Crystal; Space group; Case; Functional; Remark; Result; experiment
ordered Ta0.5Nb0.5N; P-6; -; PET-OMAD-S (machine-learned potential); -; cell volume per atom 11.3 Å³ per atom; -
AgCuBr2; R-3m; -; GFN1-xTB (tight binding); -; "elastic stiffness coefficient c33 82.34 GPa; elastic stiffness coefficient c44 18.45 GPa"; -
Hg2AsCl; R3m; -; PET-OMat-S (machine-learned potential); -; formation energy from the elements -0.23 eV per atom; -
Sr2MgB2O6; C2/m; +1.5% biaxial strain in the (010) plane; GGA-PBE; -; computed smallest direct gap 4.420 eV; unstrained Sr2MgB2O6 (C2/m): optical gap 7.21 eV (single crystal, UV cut-off edge in transmission)
NaYF4; R-3m; at 7.5 GPa; PET-OMat-S (machine-learned potential); -; cell volume per atom 12.8 Å³ per atom; -
ordered AuIn1.5Al0.5; Cmmm; -; GGA-PBEsol; -; formation energy from the elements -0.27 eV per atom; -
NbWC; P3m1; -; SevenNet-l3i5 (machine-learned potential); -; "isotropic shear modulus μ (Hill approximation) 72.22 GPa; E_VRH 194.5 GPa; elastic stiffness coefficient c11 286.0 GPa; elastic stiffness coefficient c12 143.9 GPa; elastic stiffness coefficient c13 182.6 GPa; elastic stiffness coefficient c33 333.1 GPa"; -
Mn3Co3GaGe; P4mm; -; SevenNet-l3i5 (machine-learned potential); doubtful: it relaxed to a cell whose proportions differ from the given one's by over 8%; formation energy from the elements -0.09 eV per atom; -
ordered GaSe0.5S0.5; -; ultrathin sheet, +1% biaxial strain in its plane; GGA-PBEsol; without LO-TO splitting; highest Γ-point phonon frequency 340 cm^-1; -
InGaS2; -; sheet, +0.5% uniaxial strain along a shortest lattice vector; GGA-PBE; -; "strain energy 0.107 meV per atom; uniaxial stress (tension positive) 0.312 N/m"; -
ordered Sc2Se0.5Te2.5; Cm; -; PBE+D3(BJ); -; formation energy from the elements -1.16 eV per atom; -
Hf3O8; Cmmm; -; GGA-PBE; doubtful; unit-cell parameter b 11.20 Å; -
Hf2CoNi3Si4; C222; -; GGA-PBEsol; -; cell volume per atom 13.3 Å³ per atom; -
Li2BaTa2O7; I4/mmm; +1.5% uniaxial strain along [110]; r²SCAN; doubtful; hole conductivity effective mass (directional harmonic mean) 1.421 m_e; -
CdZn2S3; P3m1; -1.2% biaxial strain in the (0001) plane; GGA-PBE; -; out-of-plane strain normal to (0001) 0.797 %; -
TaNbW2Se8; Pmm2; -0.8% biaxial strain in the (010) plane; rev-vdW-DF2; -; cell volume per atom 21.0 Å³ per atom; -
GaB2As2P; Amm2; -; LDA; doubtful: it includes the strain energy of another functional's geometry; formation energy from the elements 0.39 eV per atom; -
reidite (ZrSiO4); I41/a; -; GGA-PBE; -; "length of lattice vector a 4.772 Å; cell parameter along the c axis 10.62 Å; crystal density 5.035 g/cc; average distance from each atom to its closest neighbor 1.748 Å"; a = 4.776, c = 10.62 Å (diffraction), density 5.19 g/cm³ (scheelite type)
Co2SiWO7; Cm; -; PET-OMat-S (machine-learned potential); -; cell volume per atom 12.7 Å³ per atom; -
HfZrTi2O8; C222; -1.5% uniaxial strain along [010]; GGA-PBE; doubtful; electron effective mass 0.78 m_e; -
YIr2Si2; I4/mmm; -; LDA; -; D(E) averaged from about 0.2 eV below to about 0.2 eV above EF 0.340 states/eV per atom; -
PtRh2Ni3Al6; Pmm2; -; GGA-PBEsol; -; cell volume per atom 12.7 Å³ per atom; -
I; Fmmm; at 2 GPa; PBE+D3(BJ); -; cell volume per atom 36.3 Å³ per atom; I (Cmce) at ambient pressure: volume 41.15 Å³/atom (100 K, diffraction)
ordered InTe0.25S0.75; -; ultrathin sheet, +1% biaxial strain in its plane; PW91; doubtful; ionisation energy 5.67 eV; -
Zr2PtNiSn2; R3m; -; GGA-PBEsol; -; computed bandgap energy 0.69 eV; -
ordered Cd0.75Zn0.25Se; P-43m; -; GGA-PBEsol; -; "ν_VRH 0.353; polycrystalline longitudinal sound velocity 3.771 km s⁻¹; isotropic aggregate VS 1.797 km s⁻¹; elastic Debye temperature θD 201.4 K"; -
MgAg2SiS4; I-4; -; LDA; doubtful: it includes the strain energy of another functional's geometry; formation energy from the elements -0.73 eV per atom; -
SbB2As3; P-6m2; -2% biaxial strain in the (0001) plane; PBE+D3(BJ); -; "D(E) averaged from about 0.4 eV below to about 0.4 eV above EF 0.256 states/eV per atom; strain energy 9.737 meV per atom; average in-plane stress (tensile positive) -2.904 GPa"; -
AlTaO4; P-421m; -; HSE; -; computed bandgap energy 5.07 eV; -
MnCoNi6; P4/mmm; -1.6% biaxial strain in the (001) plane; GGA-PBEsol; -; cell volume per atom 10.5 Å³ per atom; -
Ge; Ia-3; at 4 GPa; GGA-PBE; without LO-TO splitting; highest Γ-point phonon frequency 255 cm^-1; Ge (diamond, Fd-3m) at ambient pressure: highest zone-centre phonon 300.7 cm⁻¹ (single crystal, 298 K, Raman scattering)
Cd3Hg3SeTe5; Cm; -; GGA-PBEsol; -; mean distance d_avg of the 4 nearest atoms from the Hg site 2.782 Å; -